Computed values

CsCl-type CsAu, uniaxial strain ε = +1.2% along [001] | r²SCAN+D3(BJ) | reciprocal of the direction-averaged inverse hole effective mass 0.191 m_0 | elastic strain energy 0.266 meV/atom | applied uniaxial stress (σ > 0 for tension) 0.189 GPa
SnHfGe2 (R3m) | PET-OMat-S (machine-learned potential) | Voigt–Reuss–Hill shear modulus 8.82 GPa | polycrystalline Young's modulus (Hill) 25.06 GPa | elastic tensor component C11 63.99 GPa | elastic tensor component C12 41.45 GPa | elastic tensor component C13 45.96 GPa | elastic tensor component C33 81.73 GPa
SiSb (Fm-3m) | DFT-PBEsol | formation enthalpy 0.23 eV atom⁻¹
SrCo2P2 (#139), uniaxial strain ε = -0.8% along [001] | CHGNet 0.3.0 (machine-learned potential) | mean atomic volume 16.4 Å^3/atom [experiment: unstrained SrCo2P2 (I4/mmm): volume 16.71 Å³/atom (diffraction)]